First-principles data

r2SCANh gives orthorhombic CeZr$_6$O$_{14}$ (Pmm2, No. 25) (remark: without LO-TO splitting) a top optical phonon of 747 cm⁻¹.

r2SCAN+rVV10 gives 1T-PtS2 (P-3m1) a volume of 18.7 Å³ per atom. Measurements on PtS2 (P-3m1) find a volume of 18.26 Å³/atom (diffraction).

a thermal average over PBEsol's bands (fitted to HSE06's, with spin-orbit coupling) predicts that tetragonal CuAl$_3$P$_2$Se$_2$ (P-4m2, No. 115) has a holes' conductivity mass on HSE06's bands of 1.043 mₑ.

r2SCAN+rVV10 gives LuBi2O4Br (P4/mmm) a shear modulus of 47 GPa and a Young's modulus of 118 GPa.

r2SCAN meta-GGA gives Ca2NdTaO6 (P21) a bulk modulus of 141 GPa.

G0W0 from r2SCAN, before the exciton gives rock-salt KCl (Fm-3m, No. 225) a calculated band gap by G0W0, before the exciton of 8.60 eV.

r2SCAN meta-GGA predicts that the (010) surface of Ni2Se (Cmcm) has a work function of 4.83 eV.

r2SCAN meta-GGA gives orthorhombic InAl$_2$N$_3$ (Cmc2$_1$, No. 36) a lattice thermal conductivity in its best direction at 300 K by the Boltzmann equation in r2SCAN of 65.11 W/(m K).